First-principles data

* O₂₇Sr₁₂Ti₈ in P1̄, no. 2: HSE maximum absolute local magnetic moment on Ti (atomic-sphere integration) 0.53 μ_B
* CoTi₂Zr₂ in C2/m, no. 12: r²SCAN worst-axis ρ0λ 29.6 ×10⁻¹⁶ Ω m²
* F₆FePd in R3̄, no. 148: HSE calculated band gap 2.1 eV
* KSb₂Se₄ in P1̄, no. 2: r2SCAN+rVV10 mean atoms-in-molecules (AIM) charge on K 0.83 e, mean atoms-in-molecules (AIM) charge on Sb 0.95 e, mean atoms-in-molecules (AIM) charge on Se -0.68 e
* TbFe(CN)₆·4H₂O in Cmcm, no. 63: r2SCAN+rVV10 Tb 5d orbital occupancy per atom 1.3, band center ε_5d − E_VBM of occupied Tb states -4.11 eV, Fe 3d orbital occupancy per atom 6.6, band center ε_3d − E_VBM of occupied Fe states -2.29 eV, C 2p orbital occupancy per atom 2.5, band center ε_2p − E_VBM of occupied C states -3.45 eV
* KO₅PuSr₂ in Immm, no. 71: r2SCAN+U shortest Pu–O bond length 2.13 Å, shortest Sr–O bond length 2.41 Å, shortest K–O bond length 3.13 Å
* AgAuScY in P4mm, no. 99: r²SCAN atomic volume 21 Å³/atom
* Fe₉Nb₂Sc in R3̄m, no. 166: r²SCAN magnetic moment per atom 1.5 μB/atom
* Cu₁₀LaY in Pmmm, no. 47: r²SCAN La 5d partial density of states at the Fermi level per eV per La atom 1.20, La 4f partial density of states at the Fermi level per eV per La atom 0.090, Y 4d partial density of states at the Fermi level per eV per Y atom 1.03, Cu 3d partial density of states at the Fermi level per eV per Cu atom 0.14
* Pt2Ag2Au3 in C2/m: r²SCAN bulk modulus 160 GPa
* EuGa₂ in Imma, no. 74: r²SCAN atomic volume 22 Å³/atom; vs measured: volume = 22.42 Å³/atom (diffraction)
* ordered Zr₀.₅Ti₀.₅O₂ in P2₁2₁2, no. 18: r²SCAN energy above hull (E_hull) 56 meV atom⁻¹, cohesive energy (E_coh) 7.10 eV per atom, crystallographic density Dx 4.95 g cm⁻³; vs measured: Zr0.5Ti0.5O2 (orthorhombic, Pbcn): density = 5.15 g/cm³ (theoretical density from unit cell)